[PBEsol] W2MnSi (space group Fm-3m) (remark: not the ground state): V/N = 13.6 Å3/atom
[PET-OMat-S (machine-learned potential)] ordered Mg0.5Cd0.5S (space group R3m), (0001) in-plane biaxial strain of -1%: V/N = 24.3 Å3/atom
[rSCAN] ZrSiSe4 (space group P-4m2), under 4 GPa pressure: theoretical energy gap = 0.00 eV
[HSE06] Fe8CN (space group Fm-3m): largest atomic spin magnetic moment = 3.222 μ_B
[PBE] Mg2FeH6 (space group Fm-3m): lattice parameter along the a axis = 6.399 Å, ρ = 2.801 g cm⁻³, mean nearest-neighbour (NN) spacing = 1.720 Å; vs expt.: a = 6.446 Å (K2PtCl6 type), density 2.74 g/cm³
[MACE-MPA-0 (machine-learned potential)] MnFe2Pd3Ni6 (space group Pmm2): minimum optical phonon frequency ω_min at the Γ point (imaginary modes negative) = 91.33 1/cm
[PBEsol] baddeleyite TiO2, under 4 GPa pressure: V/N = 9.4 Å3/atom; vs expt.: TiO2 (P21/c) at ambient pressure: volume 8.68 Å³/atom (diffraction)
[PBE+D3(BJ)] W2MoReS8 (space group Pmm2), (010) in-plane biaxial strain of +1.5%: lattice parameter along the a axis = 3.194 Å, cell parameter along the b axis = 11.99 Å, c = 5.538 Å, ρ = 7.095 g cm⁻³, mean nearest-neighbour (NN) spacing = 2.403 Å, shortest center-to-vertex distance in the S coordination polyhedron = 2.378 Å
[PBEsol] In2ScAlAs4 (space group P3m1): harmonic mean of the directional hole effective masses = 0.188 mₑ
[HSE06] ScSi2NbO8 (space group I-4m2), (001) in-plane biaxial strain of +3.6%: theoretical energy gap = 4.12 eV
[LDA] HfSnS2Se2, sheet: average DOS within approximately ±0.2 eV of the Fermi level = 0.197 states/eV per atom
[PBEsol] InGa2N3 (space group I-4m2), (001) in-plane biaxial strain of -1%: lattice parameter along the a axis = 3.250 Å, c = 14.23 Å, ρ = 6.546 g cm⁻³, mean nearest-neighbour (NN) spacing = 1.984 Å, shortest center-to-vertex distance in the N coordination polyhedron = 1.953 Å, maximum first-shell N–neighbour separation r_max = 2.129 Å